Crystal, Symmetry, Case, Functional, Remark, Result, measured
AgNCO, P2₁/m, -, r2SCAN+D3(BJ), -, average interlayer distance d 5.602 Å, -
InGa₂Al₃Sb₆, Pm, "neutral gallium vacancy (V_Ga) (site 1 of 2), 48-atom supercell", AM05, -, calculated widest gap in the density of states around E_F 0.478 eV; calculated occupied-unoccupied gap 0.000 eV, -
Li₂ZrO₃, Cmmm, "(010) facet, 14.2 Å thick layer", HSE, -, E_vac − E_CBM 1.7 eV, -
KYTe2, R-3m, "Sb substituting for Te, 1 in 14", HSE, -, calculated widest gap in the density of states around E_F 1.678 eV; calculated occupied-unoccupied gap 0.000 eV, -
SnMoS₃Se, C2/m, -, LDA, -, density of electronic states g(E) within roughly 0.4 eV on either side of the Fermi level 0.503 states/eV per atom, -
ordered CaAl₁.₅Ga₂.₅, C222, -, HSE, -, density of electronic states g(E) within roughly 0.4 eV on either side of the Fermi level 0.234 states/eV per atom, -
TaWSe₃Te, Imm2, "neutral selenium vacancy (V_Se) (site 2 of 3), 24-atom supercell", LDA, -, density of electronic states g(E) within roughly 0.4 eV on either side of the Fermi level 0.476 states/eV per atom, -
ordered CdAl₀.₅Ga₀.₅AsS, Pm, -, HSE, -, atomic volume 24 Å³ per atom, -
TiNb₂C, P6₃/mmc, "(101̄0) facet, 13.3 Å thick layer", vdW-DF, doubtful: it includes the strain energy of another functional's geometry, surface energy γ 2.5 J/m², -
Ti₅CuNi₂, I4/mmm, -, r2SCAN+rVV10, "doubtful: the average over energy may be far from the value at the Fermi level itself, and can even change the other way", density of electronic states g(E) within roughly 0.4 eV on either side of the Fermi level 1.445 states/eV per atom, -
BaMgF₄, Cmcm, "(010) facet, 7.2 Å thick layer", HSE, -, calculated lowest direct band-gap energy E_dir 8.598 eV, bulk BaMgF4 (Cmc21): optical gap = 9.5 eV (absorption onset from transmission and excitation spectra)
AlNbC₂, R3̄m, -, WC, -, calculated band gap 0.0 eV, -
Ag₂CuAl₂, Imm2, "(010) facet, 5.6 Å thick layer", LDA, -, calculated band gap 0.0 eV, -
Pt₅Ni₄, C2/m, -, MEAM (force field), -, bulk elastic modulus 239 GPa, -
CsMgBi, P4/nmm, "(100) facet, 5.0 Å thick layer", GGA-PBEsol, -, surface energy γ 0.3 J/m², -
Fr₃KCl₄, Cmmm, -, HSE, -, bulk elastic modulus 13 GPa, -